DFT results

With HSE06@PBE, we obtain for SnSi3O8 (C2, No. 5) a calculated largest energy gap near the Fermi level of 5.425 eV and a calculated HOMO-LUMO gap of 5.425 eV. With HSEsol, we obtain for SnSi5C6 (P3m1, No. 156) a calculated largest energy gap near the Fermi level of 1.460 eV and a calculated HOMO-LUMO gap of 1.460 eV. Calculations on a neutral Bi interstitial in NaBiF6 (Fm-3m, No. 225) (32-atom cell) with HSE06 yield a calculated largest energy gap near the Fermi level of 3.355 eV and a largest local magnetic moment (spin contribution) of 0.052 μB. Calculations on Pb2Si3C5 (C2) with HSE06@PBE yield a calculated largest energy gap near the Fermi level of 2.457 eV and a calculated HOMO-LUMO gap of 2.457 eV. With PBE, we obtain for a Sn atom occupying a Nb lattice site (site 2 of 2) in LaYNb2O8 (C2, No. 5) (1 in 4) a calculated largest energy gap near the Fermi level of 3.459 eV and a calculated HOMO-LUMO gap of 0.000 eV. Calculations on a neutral O vacancy in cuprite (Cu2O) (24-atom cell) with HSE06 yield a calculated largest energy gap near the Fermi level of 2.212 eV and a calculated HOMO-LUMO gap of 2.212 eV. Measurements on undoped Cu2O (Pn-3m) find a band gap of 2.17 eV (0 K, direct). Calculations on an In atom occupying a Si lattice site (6-fold site) in spinel Si3N4 (1 in 12) with HSEsol yield a calculated largest energy gap near the Fermi level of 2.633 eV and a calculated HOMO-LUMO gap of 0.000 eV. When undoped Si3N4 (Fd-3m) is measured, the band gap is 4.85 eV (powder, soft X-ray emission and absorption). With PBEsol+D3, we obtain for a Cl atom occupying a S lattice site (next to 4 Cd) in Cd3ZnS2Se2 (R3m, No. 160) (12.5% Cl) a calculated largest energy gap near the Fermi level of 0.762 eV and a calculated HOMO-LUMO gap of 0.000 eV. With PBEsol, we obtain for a neutral Zn vacancy (next to 1 S and 3 Se) in Zn2SSe (R3m, No. 160) (28-atom cell) a calculated largest energy gap near the Fermi level of 1.504 eV and a calculated HOMO-LUMO gap of 0.000 eV. With r2SCAN, we obtain for a neutral Se vacancy (5-fold site) in K2Se3 (Cc) (30-atom cell) a calculated largest energy gap near the Fermi level of 0.803 eV and a calculated HOMO-LUMO gap of 0.803 eV. Calculations on a N atom occupying an O lattice site in t-HfO2 (under +1% of biaxial strain in the (001) plane, 25% N) with PBE yield a calculated largest energy gap near the Fermi level of 1.890 eV and a calculated HOMO-LUMO gap of 0.183 eV. When undoped HfO2 (monoclinic, P21/c) is measured, the band gap is 5.7 eV. With r2SCAN, we obtain for a neutral interstitial F atom in rutile GeO2 (P4_2/mnm, No. 136) (24-atom cell) a calculated largest energy gap near the Fermi level of 1.868 eV and a calculated HOMO-LUMO gap of 1.868 eV. When undoped GeO2 (rutile, P42/mnm) is measured, the optical gap is 5.35 eV (direct-allowed transition). With PBE+D3(BJ), we obtain for WMo3S6Se2 (Cm) a calculated largest energy gap near the Fermi level of 0.746 eV and a calculated HOMO-LUMO gap of 0.746 eV. With PBE0, we obtain for 3R-GaSe a calculated largest energy gap near the Fermi level of 2.055 eV and a calculated HOMO-LUMO gap of 2.055 eV. Experimentally, GaSe (R3m) has a band gap of 2.0 eV. With HSE03, we obtain for a neutral Si-on-Ge antisite (next to 3 Ge and 1 Si) in SiGe (P-6m2) (32-atom cell) a calculated largest energy gap near the Fermi level of 0.606 eV and a calculated HOMO-LUMO gap of 0.606 eV. Experimentally, Si0.5Ge0.5 (alloy, amorphous) has an optical gap of 1.43 eV (film, hydrogenated a-Si,Ge:H, about 50 at.% Ge, magnetron sputtered, Tauc plot). Calculations on Hf3Si3N8 (R-3m) with AM05 yield a calculated largest energy gap near the Fermi level of 1.318 eV and a calculated HOMO-LUMO gap of 1.318 eV.